Stillinger-Weber (force field) run on ZnCd₂Se₃ (P3m1), -1% uniaxial strain along [0001] (remark: without LO-TO splitting) finished: highest zone-center phonon frequency = 316 cm-1
MACE-MPA-0 (machine-learned potential) run on BiNbO₄ (I4₁/a) finished: formation energy = -2.23 eV/atom
DFT (r2SCAN) run on Sc₂SSe₂ (Immm) finished: lowest optical phonon at the zone centre (negative if imaginary) = 107.9 cm⁻¹, mean lattice thermal conductivity at 300 K = 9.711 W/(m K), mean lattice thermal conductivity at 300 K with a single isotope of each element = 9.905 W/(m K)
DFT (r2SCAN) run on Cs₂PbF₂Cl₂ (I4/mmm) finished: mean electron effective mass = 0.58 m_e
r²SCAN+rVV10 run on AuNiSb₂ (P3̄m1) finished: volume = 20.1 Å³/atom
DFT (r2SCAN) run on CdHg₃Bi₄As₄ (P3m1) finished: volume = 28.1 Å³/atom
MS2 run on Cu₆InSb (P6̄m2) (remark: doubtful: it includes the strain energy of another functional's geometry) finished: formation energy = -0.01 eV/atom
DFT (r2SCAN) run on Ta2GeSi3 (P4/nmm), on the lattice of W2GeSi3 finished: resistivity from phonons at 300 K (in the basal plane) = 7.746 μΩ cm, resistivity from phonons at 300 K (along c) = 10.03 μΩ cm, electron-phonon coupling constant λ = 0.259, electrons' mean free path at 300 K = 15.66 nm; vs experiment: unstrained TaGe0.5Si1.5 (alloy, P6222): resistivity = 73 μΩ cm (298 K)
MACE-MPA-0 (machine-learned potential) run on HfTiOS (P6₃mc) (remark: doubtful: it relaxed to a cell whose proportions differ from the given one's by over 8%; without LO-TO splitting) finished: highest zone-center phonon frequency = 303 cm-1
DFT (PBEsol) run on BaMn₂NAs (I4mm) finished: net magnetic moment = 0.53 μB/atom
MACE-MPA-0 (machine-learned potential) run on WMo2Cr (F-43m) finished: shear modulus (Hill average) = 118.3 GPa, Young's modulus (Hill average) = 316.7 GPa, elastic constant C11 = 545.4 GPa, elastic constant C12 = 217.5 GPa, elastic constant C44 = 94.85 GPa, Poisson's ratio (Hill average) = 0.339
MS1 run on MgScYAl (F4̄3m) finished: volume = 22.9 Å³/atom
optB88-vdW run on chalcopyrite AgGaTe₂ finished: volume = 32.3 Å³/atom; vs experiment: volume = 29.51 Å³/atom (diffraction)
WC run on MnCoPtAl (F4̄3m) finished: density of states within about 0.2 eV of the Fermi level = 0.220 states/eV per atom, mean Fermi velocity = 7.308 10⁵ m/s, spin polarisation near the Fermi level = 89.25 %, largest spin moment on one atom = 3.323 μB
hybrid DFT (HSE06) run on Al7P4As3 (R3) finished: calculated band gap = 2.20 eV
rev-vdW-DF2 run on fluorite-type SrCl2 (Fm-3m), -0.8% uniaxial strain along [110] finished: calculated smallest direct gap = 5.333 eV; vs experiment: unstrained SrCl2 (Fm-3m): band gap = 7.5 eV
DFT (r2SCAN) run on Al₂B₃N₅ (Imm2), -1% biaxial strain in the (001) plane finished: calculated band gap = 3.61 eV
WC run on SrSn5Te6 (C2/m) finished: hole mass (harmonic mean over directions) = 0.096 m_e
SevenNet-0 (machine-learned potential) run on LuScO₄ (Cm) (remark: without LO-TO splitting) finished: highest zone-center phonon frequency = 695 cm-1
DFT (r2SCAN) run on Zn9Li (P4/mmm) finished: lowest optical phonon at the zone centre (negative if imaginary) = 25.64 cm⁻¹
DFT (r2SCAN) run on SrMg₂SnSi (I4mm) (remark: without LO-TO splitting) finished: highest zone-center phonon frequency = 313 cm-1
GFN1-xTB (tight binding) run on In₃Al₂P₃As₂ (Imm2) finished: volume = 24.6 Å³/atom
DFT (PBEsol) run on CdMg₂S₂Se (R3m) finished: calculated band gap = 1.54 eV
TASK run on AgCu2AsTe4 (I-42m) finished: density of states within about 0.2 eV of the Fermi level = 0.152 states/eV per atom
DFT (r2SCAN) run on Sr₃Ca₃SnS₈ (R3̄m) (remark: without LO-TO splitting) finished: highest zone-center phonon frequency = 274 cm-1
PET-OMat-S (machine-learned potential) run on ScGa₂Al₂N₅ (R3m), +1% biaxial strain in the (0001) plane finished: lowest optical phonon at the zone centre (negative if imaginary) = 76.08 cm⁻¹
DFT (LDA) run on Ge₅Sn (Imm2) finished: density of states within about 0.2 eV of the Fermi level = 0.041 states/eV per atom
hybrid DFT (HSE06) run on Ba2WO5 (Pnma), +3% uniaxial strain along [001], other dimensions held finished: calculated band gap = 4.25 eV; vs experiment: unstrained Ba2WO5 (Pnma): band gap = 3.9 eV (powder, UV-vis diffuse reflectance)
DFT (PBEsol) run on AgAl₃As₂Te₂ (P4̄m2), +1.6% biaxial strain in the (100) plane finished: energy relative to the unstrained cell = 4.634 meV/atom, mean in-plane stress, positive in tension = 1.756 GPa
SevenNet-l3i5 (machine-learned potential) run on CsIF₆ (R3̄m) finished: formation energy = -2.04 eV/atom
DFT (LDA) run on In₂Al₂P₃As (P4̄m2), on the lattice of In2Ga2P3As (remark: without LO-TO splitting) finished: highest zone-center phonon frequency = 424 cm-1
DFT (PBEsol) run on SrGeN₂ (I4̄2d) finished: mean electron effective mass = 0.28 m_e